Simulation summary

| formula | symmetry | observed | functional | bulk modulus [GPa] |
|---|---|---|---|---|
| Mn₁₃As₁₂O₃₈H₁₄ | No. 2 | - | r2SCAN+U+rVV10 | 23 |
| CdNb₃ | No. 129 | - | DFT (r2SCAN) | 129 |
| Mo3B | Cmcm | - | DFT (r2SCAN) | 287 |
| Fr2Sr2Ta3O10 | I4/mmm | - | r2SCAN+rVV10 | 85 |
| Al₄NiCoLaCa | No. 11 | - | DFT (PBEsol) | 71 |
| V₅Tl₃O₁₄ | No. 157 | - | r2SCAN+U+rVV10 | 51 |
| Rh₂ReMoTi₂C₃ | No. 160 | - | DFT (r2SCAN) | 278 |
| Zr₂SrN₃ | No. 164 | - | DFT (r2SCAN) | 189 |
| ordered In₀.₂₅Al₀.₇₅Sb | No. 31 | - | r2SCAN+rVV10 | 54 |
| Sb2Se3 | P21/m | Sb2Se3 (Pnma): bulk modulus 32.7 GPa (powder, pressure-volume equation of state) | r2SCAN+rVV10 | 27 |
| CuAl2-type dichromium boride | - | - | DFT (r2SCAN) | 314 |
| Sr₈Ti₇O₂₄ | No. 41 | - | r2SCAN+U | 137 |
| Mo₆HfS₁₄I₄Br₂Cl₆ | No. 5 | - | r2SCAN+D4 | 22 |
| Ta₅As₄ | No. 87 | - | DFT (r2SCAN) | 137 |
| Cd₂Pd₅Mn | No. 12 | - | DFT (r2SCAN) | 141 |
| ZnCo₂ | No. 11 | - | DFT (r2SCAN) | 168 |